DFT results

formula & space group & case & measured & theory & remark & result \\
\hline
KZnLaH6 & P3m1 & neutral La vacancy, 54-atom cell & - & PBEsol & - & mean outward NN displacement Δr around the defect 0.268 angstrom; max. displacement of host atoms 0.320 angstrom \\
cubic Fe$_3$Cu & No. 221 & - & - & r²SCAN & doubtful: it includes the strain energy of another functional's geometry & enthalpy of mixing ΔH$_{mix}$ with respect to pure Fm$\bar{3}$m iron and Fm$\bar{3}$m copper -396.1 meV/atom \\
rhombohedral Sb$_2$SeTe$_2$ & No. 160 & 2D sheet, 3 monolayers & bulk Sb2SeTe2 (alloy, R-3m): band gap 0.42 eV (98 K, FTIR) & PBE+D3(BJ) & - & theoretical energy band gap 0.15 eV \\
Co3Pt2Ni2 & I4/mmm & - & - & PET-OMat-S (machine-learned potential) & - & compression modulus 201 GPa \\
monoclinic AlVSe$_2$Te$_2$ & No. 6 & 2D sheet, 2 monolayers & - & PBE+D3(BJ) & - & energy of cleavage 0.56 J m⁻² \\
rhombohedral ordered AlP$_{0.5}$As$_{0.5}$ & No. 160 & germanium incorporated on the aluminum sublattice (next to 1 As and 3 P), -1.2% biaxial strain in the (0001) plane (cubic {111}), 1 in 14 substituted & - & HSEsol & doubtful & M$_{tot}$ per cell 0.249 Bohr magnetons; largest single-site spin moment (m$_{max}$) 0.029 Bohr magnetons \\
trigonal Ga$_2$AlN$_3$ & No. 156 & tin incorporated on the gallium sublattice (site 3 of 4), sublattice concentration 1/16 & - & LDA & - & a-axis length 3.148 angstrom; cell length c 15.37 angstrom; doped-site bond distance d$_{avg}$, averaged over the 4 nearest neighbours 2.070 angstrom; ΔV/V (per-atom volumes) 1.996 % \\
pyrite-type NiS$_2$ & - & - & - & MS2 & - & D(E) averaged from about 0.4 eV below to about 0.4 eV above E$_F$ 0.750 states/eV per atom \\
orthorhombic Sr$_2$CuO$_3$ & No. 71 & (001) slab, 18.8-Å-thick slab & - & PBEsol+D3(BJ) & - & vacuum work function 2.19 eV \\
SnGeSe2 & P21/m & sheet, 1 layer & - & LDA & - & VBM depth below vacuum 5.17 eV \\
trigonal CoAgCu & No. 156 & - & - & PBEsol & not the ground state & a-axis length 2.639 angstrom; cell length c 6.454 angstrom; crystal density 9.824 g/cm^3; average nearest-neighbor distance 2.531 angstrom; shortest interatomic distance d$_{min}$ 2.477 angstrom \\
Ru4GeSi3 & R3 & neutral H interstitial, 32-atom cell, from the pure elements & - & PBE & doubtful: it includes the strain energy of another functional's geometry & formation energy E$_f$ 0.83 eV \\
BeNi & - & (110) slab, thickness ≈ 11 Å & - & PBEsol & - & D(E) averaged from about 0.2 eV below to about 0.2 eV above E$_F$ 0.406 states/eV per atom \\
scheelite-type CaSeO$_4$ & - & (001) slab, 5.8-Å-thick slab & - & MACE-MPA-0 (machine-learned potential) & - & E$_{surf}$ 0.36 J m⁻² \\
orthorhombic W$_2$MoN$_3$ & No. 38 & phosphorus incorporated on the nitrogen sublattice (next to 4 Mo and 2 W), +1% biaxial strain in the (001) plane ({10-10} of the parent hexagonal lattice), 6.67% P doping & - & optB88-vdW & - & D(E) averaged from about 0.4 eV below to about 0.4 eV above E$_F$ 0.512 states/eV per atom \\
tetragonal SrTiO$_3$ & No. 123 & nitrogen incorporated on the oxygen sublattice (site 2 of 2), 1-in-18 doping, with +1% equibiaxial strain parallel to (001) & SrTiO3 (perovskite): band gap 3.2 eV (n-type anode, band-gap light photon energy) & PBEsol & - & theoretical largest energy gap near the Fermi level 1.111 eV; theoretical energy gap between occupied and unoccupied states 0.190 eV \\
Mn4SbAs3 & P-6m2 & - & - & PET-OMat-S (machine-learned potential) & - & isotropic shear modulus μ (Hill approximation) 35.44 GPa; Young's modulus (Voigt–Reuss–Hill average) 86.18 GPa; highest Γ-point phonon frequency of the simulation cell 248.9 cm⁻¹; Voigt-Reuss-Hill Poisson ratio ν$_{VRH}$ 0.216; aggregate compressional wave velocity V$_P$ 3.785 km s⁻¹; polycrystalline transverse sound velocity 2.279 km s⁻¹ \\
BaPd2PAs & P4mm & Sr substituting for Ba, 16.7% Sr & - & PBEsol & - & a-axis length 4.266 angstrom; cell length c 5.619 angstrom; doped-site bond distance d$_{avg}$, averaged over the 16 nearest neighbours 3.430 angstrom; ΔV/V (per-atom volumes) -1.569 % \\
trigonal TiMoN$_2$ & No. 156 & oxygen incorporated on the nitrogen sublattice (site 2 of 4), 25% O-doped & - & r²SCAN & doubtful & M$_{tot}$ per cell 0.227 Bohr magnetons \\
Ge2SSe & P21/m & sheet, 1 layer & - & LDA & - & conduction band minimum below the vacuum level 3.67 eV \\
rhombohedral ordered Ga$_{0.5}$Al$_{0.5}$N & No. 160 & (11$\bar{2}$0) slab, 4.7-Å-thick slab & - & PBE+D4 & - & conduction band minimum below the vacuum level 3.91 eV \\
monoclinic NiPS$_3$ & No. 12 & neutral antisite sulfur on the phosphorus sublattice, 30-atom supercell, elemental reference states & - & PBE & doubtful: it includes the strain energy of another functional's geometry & formation energy E$_f$ 2.12 eV \\
rhombohedral CdCl$_2$ & No. 166 & 2D sheet, 2 monolayers & - & HSE06@PBE & - & conduction band minimum below the vacuum level 3.80 eV \\
trigonal Ga$_3$AsSb$_2$ & No. 156 & (11$\bar{2}$0) slab, 4.2-Å-thick slab & - & PET-OMat-S (machine-learned potential) & - & E$_{surf}$ 0.37 J m⁻² \\
tetragonal AlTaO$_4$ & No. 109 & tin incorporated on the aluminum sublattice, sublattice concentration 1/6 & - & PBEsol & doubtful: it includes the strain energy of another functional's geometry & substitution energy 5.02 eV \\
Ba2FeNbO6 & P4/mmm & - & - & WC & not the ground state & D(E) averaged from about 0.4 eV below to about 0.4 eV above E$_F$ 0.229 states/eV per atom; degree of spin polarisation around E$_F$ -39.31 %; largest single-site spin moment (m$_{max}$) 3.373 Bohr magnetons \\
monoclinic ordered Si$_{0.5}$Ge$_{0.5}$ & No. 8 & neutral vacant germanium site (site 2 of 6), 36-atom supercell, Ge-rich conditions & - & LDA & - & formation energy E$_f$ 3.07 eV \\
ZnSiAsSb & - & (11$\bar{2}$0) slab, about 8 Å thick, orientation given in the ordered crystal's axes, with bismuth in place of the outermost arsenic & - & PW91 & - & conduction band minimum below the vacuum level 4.29 eV \\
monoclinic Hf$_2$Ti$_5$IrSi$_8$ & No. 6 & neutral vacant titanium site (site 4 of 5), 32-atom supercell, elemental reference states & - & PBE & doubtful: it includes the strain energy of another functional's geometry & formation energy E$_f$ 2.14 eV \\
rhombohedral Bi2SSeTe & R3m, rhombohedral & 2D sheet, thickness 1 layer & - & PBE+D3(BJ) & doubtful & VBM depth below vacuum 5.92 eV \\
rhombohedral Sn$_3$S$_2$Se$_4$ & No. 146 & - & - & r²SCAN & doubtful: it includes the strain energy of another functional's geometry & E$_{form}$ -0.44 eV per atom \\
rhombohedral ordered AlP$_{0.6}$As$_{0.4}$ & No. 160 & (11$\bar{2}$0) slab, 5.9-Å-thick slab & - & PBEsol & - & conduction band minimum below the vacuum level 5.21 eV \\